{"formula": "Li2AgSb", "sg": "Cmcm, orthorhombic", "xc": "GGA-PBE", "remark": "without LO-TO splitting", "highest zone-center phonon [cm-1]": 355}
{"formula": "Ti5NbN6", "sg": "C2/m", "xc": "PET-OMAD-S (machine-learned potential)", "remark": "without LO-TO splitting", "highest zone-center phonon [cm-1]": 618}
{"formula": "CoAuSe4", "sg": "P21/c, monoclinic", "xc": "SevenNet-l3i5 (machine-learned potential)", "remark": "without LO-TO splitting", "highest zone-center phonon [cm-1]": 237}
{"formula": "ordered Sn0.5Si0.5O2", "sg": "C2221, orthorhombic", "xc": "GGA-PBE", "remark": "without LO-TO splitting", "highest zone-center phonon [cm-1]": 1024}
{"formula": "ordered Sc0.5In0.5N", "sg": "C2/m, monoclinic", "xc": "PET-MAD-S 1.6 (machine-learned potential)", "remark": "without LO-TO splitting", "highest zone-center phonon [cm-1]": 611}
{"formula": "ordered In0.5Ga0.5Bi", "sg": "P42/nmc, tetragonal", "xc": "GGA-PBE", "remark": "without LO-TO splitting", "highest zone-center phonon [cm-1]": 124}
{"formula": "ordered Sn0.5Ge0.5S2", "sg": "P2/m, monoclinic", "xc": "PET-OMat-S+D3(BJ) (machine-learned potential)", "remark": "without LO-TO splitting", "highest zone-center phonon [cm-1]": 364}
{"formula": "PaSb2", "sg": "P4/nmm, tetragonal", "xc": "MACE-MPA-0 (machine-learned potential)", "remark": "without LO-TO splitting", "highest zone-center phonon [cm-1]": 141}
{"formula": "Ta3Ge4Si2", "sg": "C2, monoclinic", "xc": "PET-OMat-S (machine-learned potential)", "remark": "without LO-TO splitting", "highest zone-center phonon [cm-1]": 361}
{"formula": "CoPd2Ni2", "sg": "I4mm, tetragonal", "xc": "PET-OMat-S (machine-learned potential)", "remark": "without LO-TO splitting", "highest zone-center phonon [cm-1]": 253}
{"formula": "TaMo2", "sg": "Cmcm, orthorhombic", "xc": "MACE-MPA-0 (machine-learned potential)", "remark": "without LO-TO splitting", "highest zone-center phonon [cm-1]": 231}
{"formula": "Au2CuSn3", "sg": "P-3m1", "xc": "PET-OMAD-S (machine-learned potential)", "remark": "without LO-TO splitting", "highest zone-center phonon [cm-1]": 211}
{"formula": "Ag2CuAl", "sg": "I-4m2", "xc": "GGA-PBEsol", "remark": "without LO-TO splitting", "highest zone-center phonon [cm-1]": 231}
{"formula": "Ti2HfCN2", "sg": "P-3m1, trigonal", "xc": "SevenNet-l3i5 (machine-learned potential)", "remark": "without LO-TO splitting", "highest zone-center phonon [cm-1]": 525}
{"formula": "NiAgAl2", "sg": "R-3m", "xc": "MACE-MPA-0 (machine-learned potential)", "remark": "without LO-TO splitting", "highest zone-center phonon [cm-1]": 270}
{"formula": "SnGeSi4", "sg": "Imm2, orthorhombic", "xc": "GGA-PBE", "remark": "without LO-TO splitting", "highest zone-center phonon [cm-1]": 446}
{"formula": "TiV3Al2C2", "sg": "P3m1, trigonal", "xc": "GGA-PBEsol", "remark": "without LO-TO splitting", "highest zone-center phonon [cm-1]": 714}
{"formula": "YNbO4", "sg": "P2/c, monoclinic", "xc": "GGA-PBE", "remark": "without LO-TO splitting", "highest zone-center phonon [cm-1]": 768, "expt.": "YNbO4 (M fergusonite (monoclinic), C2/c): highest zone-centre phonon = 832 cm⁻¹ (Raman-active modes only, Raman spectroscopy)"}
{"formula": "ordered Sr0.6Ca0.4O", "sg": "C2/m, monoclinic", "xc": "LDA", "remark": "without LO-TO splitting", "highest zone-center phonon [cm-1]": 469}
{"formula": "Tl2PbSnTe4", "sg": "C2/m, monoclinic", "xc": "PET-OMAD-S (machine-learned potential)", "remark": "without LO-TO splitting", "highest zone-center phonon [cm-1]": 115}
{"formula": "NbMoReS6", "sg": "Cm, monoclinic", "xc": "PET-MAD-S 1.6+D3(BJ) (machine-learned potential)", "remark": "without LO-TO splitting", "highest zone-center phonon [cm-1]": 415}
{"formula": "PdNiGeSi", "sg": "Pmm2, orthorhombic", "xc": "MACE-MPA-0 (machine-learned potential)", "remark": "without LO-TO splitting", "highest zone-center phonon [cm-1]": 267}
{"formula": "PbCrO4", "sg": "Cmmm, orthorhombic", "xc": "PET-OMat-S (machine-learned potential)", "remark": "without LO-TO splitting", "highest zone-center phonon [cm-1]": 656, "expt.": "PbCrO4 (P21/c): highest zone-centre phonon = 879 cm⁻¹ (295 K, Raman scattering)"}
{"formula": "SnPtS2Se2", "sg": "Pm, monoclinic", "xc": "PBE+D3(BJ)", "remark": "without LO-TO splitting", "highest zone-center phonon [cm-1]": 308}
{"formula": "ordered In0.5Ga0.5S", "sg": "P3m1, trigonal", "xc": "PET-MAD-S 1.6+D3(BJ) (machine-learned potential)", "remark": "without LO-TO splitting", "highest zone-center phonon [cm-1]": 331}
{"formula": "TiHfCN", "sg": "P4/mmm", "xc": "GGA-PBEsol", "remark": "without LO-TO splitting", "highest zone-center phonon [cm-1]": 621}
{"formula": "VReSi4", "sg": "C2/m, monoclinic", "xc": "PET-OMat-S (machine-learned potential)", "remark": "without LO-TO splitting", "highest zone-center phonon [cm-1]": 455}
{"formula": "PtNiSi", "sg": "F-43m", "xc": "GGA-PBE", "remark": "without LO-TO splitting", "highest zone-center phonon [cm-1]": 355}
{"formula": "Cu4Al3", "sg": "C2/m, monoclinic", "xc": "EAM (force field)", "remark": "without LO-TO splitting", "highest zone-center phonon [cm-1]": 381}
{"formula": "TaWMo3", "sg": "Cm", "xc": "EAM (force field)", "remark": "without LO-TO splitting", "highest zone-center phonon [cm-1]": 263}
{"formula": "ordered PtGe0.5Si0.5", "sg": "Pmc21, orthorhombic", "xc": "PET-OMAD-S (machine-learned potential)", "remark": "without LO-TO splitting", "highest zone-center phonon [cm-1]": 380}
{"formula": "Hf2TiCN2", "sg": "P-3m1, trigonal", "xc": "GGA-PBE", "remark": "without LO-TO splitting", "highest zone-center phonon [cm-1]": 625}